[Stillinger-Weber (force field)] Hg4Te3Se in P-43m: bulk elastic modulus = 44 GPa
[DFT-PBE] BaPbOS in R3m (remark: doubtful: the cell is unstable against strain in DFT): bulk elastic modulus = 48 GPa
[rigid-ion Morse (force field)] fluorite-type SnO2 in Fm-3m: bulk elastic modulus = 233 GPa; vs experiment: SnO2 (rutile, P42/mnm): bulk modulus = 218 GPa (K' assumed 7)
[optB88-vdW] Al2SeS in R3m: bulk elastic modulus = 31 GPa
[DFT-PBEsol] SnSi7 in P-4m2, on the lattice of GeSi7: bulk elastic modulus = 104 GPa
[PET-MAD-S 1.6 (machine-learned potential)] HfP2S6 in Fdd2: bulk elastic modulus = 13 GPa
[MACE-MPA-0 (machine-learned potential)] RbO4I in F-43m: bulk elastic modulus = 12 GPa
[DFT-PBE] MoRu2Al in Fm-3m: bulk elastic modulus = 243 GPa
[MACE-MPA-0 (machine-learned potential)] WRu2Co in P4/mmm: bulk elastic modulus = 312 GPa
[MACE-MPA-0 (machine-learned potential)] InGaAl2O6 in R3: bulk elastic modulus = 195 GPa
[DFT (LDA)] HfS2 in P63mc: bulk elastic modulus = 46 GPa; vs experiment: HfS2 (P-3m1): bulk modulus = 31.9 GPa
[DFT (LDA)] Li8GeO6 in P6_3cm: bulk elastic modulus = 88 GPa
[MACE-MPA-0 (machine-learned potential)] cubic LaAlO3 in Pm-3m: bulk elastic modulus = 200 GPa; vs experiment: LaAlO3 (R-3c): bulk modulus = 190 GPa
[PET-OMAD-S (machine-learned potential)] SiGe in Pmma: bulk elastic modulus = 76 GPa
[PET-MAD-S 1.6 (machine-learned potential)] CsAsTe2 in P4/mbm: bulk elastic modulus = 17 GPa
[PET-OMat-S (machine-learned potential)] Fe6PtNi5 in P4/mmm: bulk elastic modulus = 99 GPa